crystal  symmetry  system  functional  remark  result  measured
Tl2MgZnH6  Fm-3m  +2.4% biaxial strain in the (110) plane  GGA-PBEsol  doubtful  orientationally averaged effective hole mass (harmonic average) 0.489 m_0  -
CrSb₂ (chromium diantimonide)  Pnn2  [010] axis strained uniaxially by -3.6%  CHGNet 0.3.0 (machine-learned potential)  -  E_strained − E_unstrained 2.368 meV/atom; uniaxial stress (tension positive) -0.850 GPa  -
cubic Ba2BiTaO6  Fm-3m  +2% uniaxial strain along [111]  r²SCAN  -  calculated band-gap energy 2.9 eV  Ba2BiTaO6 (R-3): band gap = 3.2 eV (film, 40 nm, optical absorption)
Ge₃Si  R3m  -3% equibiaxial strain in (101̄0)  Tersoff (force field)  without LO-TO splitting  highest Γ-point phonon frequency 460 cm^-1  -
LiBe₂PbGe  P4/nmm  -  GGA-PBEsol  -  calculated band-gap energy 0.0 eV  -
cubic lead hafnium oxide  -  -  revPBE  -  calculated band-gap energy 2.4 eV  PbHfO3 (perovskite, Pbam): band gap = 3.4 eV (optical measurement)
CaCu5-type ThCo₅  -  -  r²SCAN  doubtful: it includes the strain energy of another functional's geometry  E_form 0.0 eV atom⁻¹  formation enthalpy = -102 kJ/mol (give or take 0.024, by direct synthesis calorimetry)
AuInCl₄  C2/m  in the AgInCl₄ lattice  PBE+D3(BJ)  -  ⟨d_NN⟩ 2.560 Å; average distance from the Au site to its 6 nearest neighbors 2.756 Å  -
NaLiAs₂Se₄  Cm  [010] axis strained uniaxially by +1%  PET-OMAD-S (machine-learned potential)  -  E_strained − E_unstrained 0.541 meV/atom; uniaxial stress (tension positive) 0.800 GPa  -
TiPTe₃  R3̄  -  r²SCAN  -  net magnetic moment μ 0.2 μB per atom  -
TiAl3O6  R3  -  PW91  -  net magnetic moment μ 0.1 μB per atom  -
Cd₄TeS₃  P4̄3m  [111] axis strained uniaxially by +1.6%  PBE+D3(BJ)  -  electron band mass 0.09 m_0  -
TaSi₅C₆  P3m1  -  MACE-MPA-0 (machine-learned potential)  -  elastic modulus C44 90.89 GPa  -
ZrPtSiP  P4/nmm  -  MACE-MPA-0 (machine-learned potential)  -  E_form -0.7 eV atom⁻¹  -
kesterite-type copper zinc tin sulphide  -  -0.8% equibiaxial strain in (001)  PET-OMat-S (machine-learned potential)  -  cell volume per atom 20 A^3/atom  unstrained Cu2ZnSnS4 (I-4): volume = 20.02 Å³/atom (293 K, diffraction)
θ-CuGa₂  -  -  LDA  -  lowest optical phonon frequency at Γ (imaginary shown as negative) 75.30 cm^-1  -
GeSi₅N₈  Pm  sheared by +2.25% between the [001] and [010] axes  PBE0@PBE  -  calculated band-gap energy 6.2 eV  -
SrLa₃VO₈  Cmcm  -  r²SCAN  -  net magnetic moment μ 0.0 μB per atom  -
diamond (carbon)  -  -1.5% equibiaxial strain in (001)  GGA-PBE  -  orientationally averaged effective hole mass (harmonic average) 0.338 m_0; E_strained − E_unstrained 9.679 meV/atom; average in-plane normal stress (+ tensile, − compressive) -18.19 GPa  unstrained C (diamond, Fd-3m): hole mass = 0.75 m_e (300 K, density-of-states)
ZrGeO₄ (zirconium orthogermanate)  Cmmm  -  MACE-MPA-0 (machine-learned potential)  -  VRH shear modulus G 96.34 GPa; Hill-averaged Young's modulus 248.4 GPa  -
LiAu2  P6/mmm  -  LDA  -  density of states N(E) averaged over approximately E_F ± 0.2 eV 0.257 states/eV per atom; average Fermi velocity 11.63 10⁵ m/s  -
TiN (titanium(III) nitride)  P6₃/mmc  -  GGA-PBEsol  -  ρ 5.329 g/cm³; ⟨d_NN⟩ 2.131 Å; length of lattice vector a 2.940 Å; c lattice constant 5.151 Å; average distance from the Ti site to its 6 nearest neighbors 2.131 Å  TiN (cubic (fcc), Fm-3m): density = 5.4 g/cm³
InGaAlAs₃  Cm  -  HSE06@PBE  -  calculated min. direct gap 1.250 eV  -
PbS₂O₅  P2₁/c  +2% equibiaxial strain in (001)  GGA-PBEsol  -  calculated min. direct gap 3.654 eV  -